Simulation summary

Q: What does PBE0 give for Cl3H4LuSi (R-3)?
A: The formation energy per atom is -1.1 eV atom⁻¹.

When CaZrO3 (perovskite, Pnma) is measured, the formation enthalpy is -1766.9 kJ/mol (298.15 K).
Q: What does HSE06 give for CaZrO3 (calcium zirconium trioxide) (R-3c)?
A: The formation energy per atom is -3.4 eV atom⁻¹.

Q: What does PBE give for GaIrZr (Pnma)?
A: The formation energy per atom is -0.8 eV atom⁻¹.

Task: estimate the r2SCAN result for Mg2Ni3O5 (C2/m).
Answer: formation energy per atom -1.9 eV atom⁻¹

Q: What does r2SCAN+U give for FeIr2NaO8 (P2/c)?
A: The formation energy per atom is -1.1 eV atom⁻¹.

Q: What does HSEsol give for elpasolite cesium sodium lanthanum bromide?
A: The formation energy per atom is -2.0 eV atom⁻¹.

Q: What does r2SCAN+rVV10 give for CsYb2I5 (I4/mcm)?
A: The formation energy per atom is -1.7 eV atom⁻¹.

Task: estimate the r2SCAN result for Be2Nb3 (P4/mbm).
Answer: formation energy per atom -0.2 eV atom⁻¹

Task: estimate the PBE result for FeTeI7 (R3m).
Answer: formation energy per atom -0.1 eV atom⁻¹

Q: What does PBEsol give for AlH6KMg (I4/mmm)?
A: The formation energy per atom is -0.2 eV atom⁻¹.

In the lab, TlI (Cmcm) shows a formation enthalpy of -124 kJ/mol.
Q: What does r2SCAN give for TlI (thallium monoiodide) (P63/mmc)?
A: The formation energy per atom is -0.7 eV atom⁻¹.

Task: estimate the PBEsol result for B3F11Na2 (P1).
Answer: formation energy per atom -2.9 eV atom⁻¹

Q: What does BEEF-vdW give for anti-Ruddlesden-Popper Ca4OSb2 (I4/mmm)?
A: The formation energy per atom is -1.7 eV atom⁻¹.

Task: estimate the PBE result for CsAlO2 (Fd-3m) (no spin).
Answer: formation energy per atom -2.5 eV atom⁻¹

Task: estimate the r2SCAN result for Co2GaMnMo2 (R-3m).
Answer: formation energy per atom 0.0 eV atom⁻¹

Task: estimate the r2SCAN result for As2CaPt4 (P42/mnm).
Answer: formation energy per atom -0.6 eV atom⁻¹

Q: What does r2SCAN+rVV10 give for I4PdRa (P21/c)?
A: The formation energy per atom is -1.1 eV atom⁻¹.

Q: What does r2SCAN give for Ca2EuO6W (R3)?
A: The formation energy per atom is -3.0 eV atom⁻¹.

Experimentally, GeTe (R3m) has a formation enthalpy of -49.6 kJ/mol (at 298 K).
Task: estimate the r2SCAN+D4 result for GeTe (germanium(II) telluride) (Pnma).
Answer: formation energy per atom 0.0 eV atom⁻¹

Q: What does r2SCAN+rVV10 give for Cs2MoI6 (Amm2)?
A: The formation energy per atom is -1.0 eV atom⁻¹.

Q: What does r2SCAN+U give for Li4Fe3GaO8 (R-3m)?
A: The formation energy per atom is -2.0 eV atom⁻¹.

Task: estimate the PBE result for KMnTe2 (I-4m2).
Answer: formation energy per atom -0.4 eV atom⁻¹

Q: What does r2SCAN+U+rVV10 give for Cl6CoPtRb2 (P4/mmm)?
A: The formation energy per atom is -1.3 eV atom⁻¹.

Q: What does r2SCAN+U give for CoLaMnO6Sr (Cm)?
A: The formation energy per atom is -2.6 eV atom⁻¹.

Task: estimate the PBE result for AlB4O6N (F-43m).
Answer: formation energy per atom -2.3 eV atom⁻¹

When ZnS (sphalerite, F-43m) is measured, the formation enthalpy is -206 kJ/mol (298 K).
Task: estimate the r2SCAN+rVV10 result for ZnS (zinc monosulfide) (R-3m).
Answer: formation energy per atom -0.8 eV atom⁻¹

Task: estimate the r2SCAN+rVV10 result for AuCsHg2I6 (P1).
Answer: formation energy per atom -0.6 eV atom⁻¹

Q: What does PBE give for As2K2Pt (Cmmm)?
A: The formation energy per atom is -0.5 eV atom⁻¹.

Task: estimate the r2SCAN+D4 result for F8O7S4 (P1).
Answer: formation energy per atom -1.6 eV atom⁻¹

Task: estimate the r2SCAN+rVV10 result for As2Mg4Te (R-3m).
Answer: formation energy per atom -0.8 eV atom⁻¹

Task: estimate the PBE result for BCa2Ir6 (Fm-3m).
Answer: formation energy per atom -0.2 eV atom⁻¹

Q: What does r2SCAN+rVV10 give for AgBaBi (P63/mmc)?
A: The formation energy per atom is -0.8 eV atom⁻¹.